First-principles data

crystal & space group & system & theory & remark & result & experiment \\
\hline
Pb$_{3}$STe$_{2}$ & I4/mmm, No. 139 & - & r2SCAN & - & electron band mass 0.20 m_e & - \\
Mg$_{4}$TeSe$_{3}$ & R3m, No. 160 & biaxially strained by -3% in the (0001) plane & r2SCAN & - & hole effective mass (harmonic mean over directions) 0.488 m_e & - \\
Cd4SSeTe2 & Pm & - & MACE-MPA-0 (machine-learned potential) & - & E$_{form}$ -0.55 eV atom⁻¹ & - \\
tungsten molybdenum nitride (WMoN$_{2}$) & P-3m1, No. 164 & biaxially strained by -1% in the (0001) plane & PET-OMat-S (machine-learned potential) & - & E(ε) − E(0) 4.405 meV/atom; average of the two in-plane principal stresses (tension taken as positive) -7.121 GPa & - \\
InAlO3 & R32 & - & r2SCAN & doubtful & hole effective mass (harmonic mean over directions) 1.760 m_e & - \\
K2PdC2 & P-3m1 & - & r2SCAN & - & mean atomic volume 23.8 Å³ per atom & - \\
indium gallium nitride (In$_{2}$GaN$_{3}$) & Cm, No. 8 & - & PBE & - & E$_{form}$ -0.02 eV atom⁻¹ & - \\
Au-Ga-Pb compound Au$_{4}$GaPb & R3, No. 146 & external pressure of 3 GPa & RPBE & - & calculated band gap E$_{g}$ 0.00 eV & - \\
lithium bismuth oxide (LiBiO$_{2}$) & P4mm, No. 99 & - & MACE-MPA-0+D3(BJ) (machine-learned potential) & - & lowest optical phonon frequency at Γ (imaginary shown as negative) 206.7 1/cm & - \\
GeAs2-type silicon diphosphide & - & +1.5% shear, axes [010] and [001] & r²SCAN+D3(BJ) & - & hole effective mass (harmonic mean over directions) 0.699 m_e; E(ε) − E(0) 0.129 meV/atom; shearing stress (τ) 0.086 GPa & - \\
gold(I) chloride (AuCl) & P4$_{2}$/ncm, No. 138 & - & LDA & - & calculated band gap E$_{g}$ 1.62 eV & - \\
Ga3AlO6 & Cm & -0.8% biaxial strain in the (001) plane & HSE06@PBE & - & calculated band gap E$_{g}$ 4.61 eV & Al0.5Ga1.5O3 (alloy, monoclinic beta, C2/m): band gap 5.15 eV (film, XPS energy loss onset) \\
TaN & P-6m2 & on the lattice of WN & PBEsol & - & single-crystal elastic constant C33 958.9 GPa; single-crystal elastic constant C44 301.9 GPa & - \\
calcium strontium titanium oxide (CaSrTi$_{2}$O$_{6}$) & Pmm2, No. 25 & +1.5% [100] uniaxial strain & r2SCAN & - & E(ε) − E(0) 2.092 meV/atom; σ (uniaxial, tension positive) 3.780 GPa & - \\
Co-Ni-Cu compound Co$_{3}$Ni$_{4}$Cu & P2/m, No. 10 & - & optB88-vdW & - & N(E) within ~0.2 eV of E$_{F}$ 1.284 states/eV per atom; spin polarization ratio near the Fermi energy -73.61 %; max. atomic spin moment m$_{s}$ 1.638 μ_B & - \\
MgCd2Zn5S8 & P3m1 & - & SevenNet-0 (machine-learned potential) & - & single-crystal elastic constant C44 19.82 GPa & - \\
Ga$_{3}$NPAs & Cm, No. 8 & biaxially strained by +2% in the (001) plane & PET-MAD-S 1.6 (machine-learned potential) & - & E(ε) − E(0) 7.495 meV/atom; average of the two in-plane principal stresses (tension taken as positive) 3.340 GPa & - \\
copper indium aluminum oxide (Cu$_{2}$InAlO$_{4}$) & P2/m, No. 10 & - & SevenNet-l3i5+D3(BJ) (machine-learned potential) & - & lowest optical phonon frequency at Γ (imaginary shown as negative) 21.21 1/cm & - \\
SiGe & P-6m2, No. 187 & - & HSE06@PBE & - & calculated minimum direct energy gap 1.013 eV & - \\
Al1 O6 Sb2 Ti1 & Pmm2 & - & PBE & - & N(E) within ~0.2 eV of E$_{F}$ 0.243 states/eV per atom; spin polarization ratio near the Fermi energy 48.72 %; max. atomic spin moment m$_{s}$ 0.437 μ_B & - \\
hafnium ruthenium niobium nitride (HfRu$_{3}$Nb$_{2}$N$_{6}$) & P3m1, No. 156 & - & MACE-MPA-0 (machine-learned potential) & doubtful: it relaxed to a cell whose proportions differ from the given one's by over 8% & E$_{form}$ -0.34 eV atom⁻¹ & - \\
sodium zinc oxide (Na$_{2}$Zn$_{2}$O$_{3}$) & P4$_{3}$2$_{1}$2, No. 96 & biaxially strained by -1% in the (100) plane & r2SCAN & - & hole effective mass (harmonic mean over directions) 1.055 m_e; E(ε) − E(0) 0.818 meV/atom; average of the two in-plane principal stresses (tension taken as positive) -1.337 GPa & - \\
Sc5Al2As7 & C2/m & - & PBE & - & N(E) within ~0.4 eV of E$_{F}$ 0.198 states/eV per atom & - \\
Janus SnSSe & P3m1 & - & PET-OMAD-S+D3(BJ) (machine-learned potential) & - & G$_{VRH}$ 22.75 GPa; Young's modulus (Voigt–Reuss–Hill average) 57.98 GPa; single-crystal elastic constant C11 116.1 GPa; single-crystal elastic constant C12 38.11 GPa; single-crystal elastic constant C13 27.19 GPa; single-crystal elastic constant C33 36.54 GPa & - \\
Cd$_{2}$AsCl & R-3m, No. 166 & - & PBE & - & cell parameter a 4.143 angstrom; c lattice constant 19.88 angstrom; calculated density 5.651 g/cm³; average nearest-neighbour interatomic distance 2.842 angstrom; shortest center-to-vertex distance in the Cl coordination polyhedron 3.071 angstrom; maximum distance from Cl to its first-shell neighbors 3.071 angstrom & - \\
Sr-Zr-Pd-Ga compound SrZrPd$_{4}$Ga$_{4}$ & P4mm, No. 99 & - & rev-vdW-DF2 & doubtful: it includes the strain energy of another functional's geometry & E$_{form}$ -0.60 eV atom⁻¹ & - \\
Hf3TiO8 & P-4m2 & at 8 GPa & PBE0 & - & calculated band gap E$_{g}$ 4.57 eV & - \\
scandium indium nitride (ScInN$_{2}$) & R-3m, No. 166 & biaxially strained by -0.8% in the (0001) plane & r2SCAN & - & average ε$_{∞}$ 8.010 & - \\
hexagonal diamond Si & P63/mmc & +4.5% biaxial strain in the (0001) plane & EDIP (force field) & - & mean atomic volume 21.3 Å³ per atom & unstrained Si (Fd-3m): volume 20.02 Å³/atom (298 K, diffraction) \\
Bi2PbSnO6 & R-3 & - & SevenNet-l3i5 (machine-learned potential) & - & single-crystal elastic constant C44 28.97 GPa; ν$_{VRH}$ 0.298; v$_{L}$ (polycrystal) 3.500 km s⁻¹; v$_{t}$ (polycrystal) 1.877 km s⁻¹; Debye temperature from elastic constants 242.9 K & - \\
tantalum niobium nitride (TaNb$_{5}$N$_{6}$) & C2/m, No. 12 & - & PBEsol & - & shortest center-to-vertex distance in the N coordination polyhedron 2.095 angstrom; maximum distance from N to its first-shell neighbors 2.291 angstrom & - \\
lanthanum aluminate (LaAlO$_{3}$) & I4/mcm, No. 140 & - & PET-MAD-S 1.6 (machine-learned potential) & - & mean atomic volume 10.8 Å³ per atom & LaAlO3 (Pm-3m): volume 11.08 Å³/atom (diffraction) \\